At the DFT (PBE) level, orthorhombic Ni₃Lu₂B₂C₄ [Cmmm, orthorhombic] shows an enthalpy of formation of -0.20 eV/atom.
At the r2SCAN+rVV10 level, 1T-SnSSe shows an average volume per atom of 24.6 A^3/atom.
At the r2SCAN meta-GGA level, orthorhombic Al₆Ru₃Ti [Amm2, orthorhombic] ((010) biaxial strain, ε = +1%) shows an average volume per atom of 14.3 A^3/atom.
According to DFT (PBE), hexagonal PdSnCu₂ [P-6m2, hexagonal] (lattice parameters set to Cu₂SnBi values) has a ρλ along the c-axis of 11.50 10⁻¹⁶ Ω m².
At the DFT (PBE) level, tetragonal NiCoPt₂ [I-4m2, tetragonal] (lattice parameters set to Fe₂CoNi values) shows a net spin moment of 0.62 μ_B/atom.
According to GW (G0W0 from PBEsol), cubic Ga₃AlP₄ [P-43m, cubic] ((001) biaxial strain, ε = -1.2%) has a calculated minimum direct band gap of 1.964 eV.
According to DFT (PBE), monoclinic SiO₂ [C2/m, monoclinic] has an average volume per atom of 9.3 A^3/atom. When SiO2 (P3221) is measured, the volume is 12.56 Å³/atom (diffraction).
According to AM05, a sheet of ScAsSe2Te (remark: doubtful) has a VBM depth below vacuum of 4.55 eV.
According to DFT (PBEsol), MoP [P63/mmc] (-1.5% uniaxial strain along [1-100]) has an average volume per atom of 14.0 A^3/atom. When unstrained MoP (P-6m2) is measured, the volume is 14.35 Å³/atom (diffraction).
At the DFT (PBE) level, beta-Ge₃N₄ [P6₃/m, hexagonal] ((0001) plane strained biaxially by +1.5%, remaining dimensions unchanged) shows a calculated minimum direct band gap of 1.755 eV.
At the HSE06 hybrid DFT level, trigonal SnLi₂F₆ [P-31m, trigonal] (+1% uniaxial deformation along [11-20]) shows a calculated energy band gap of 7.33 eV.
At the DFT (PBEsol) level, an ultrathin sheet of BiSbSe₃ (biaxial strain ε∥ = -1.2%) (remark: doubtful) shows a directional harmonic mean hole mass ⟨1/mh*⟩⁻¹ of 1.211 m0.
At the DFT (PBE) level, Zn5Ge [R32] (+0.75% biaxial strain in the (0001) plane) shows a calculated energy band gap of 0.00 eV.
At the AM05 level, orthorhombic TiZr₅N₆ [Pmmm, orthorhombic] ((001) plane strained biaxially by -3%, remaining dimensions unchanged) shows a N(E) within ~0.4 eV of EF of 0.322 states/eV per atom.
At the r2SCAN meta-GGA level, monoclinic SrEuO₂ [Pm, monoclinic] (remark: doubtful: it includes the strain energy of another functional's geometry) shows an energy relative to the P2/m ordering of -2.915 meV atom⁻¹.
According to r2SCAN+D3(BJ), hexagonal B₂NP [P-6m2, hexagonal] (at 2 GPa) has an electron effective mass m* of 0.12 m0.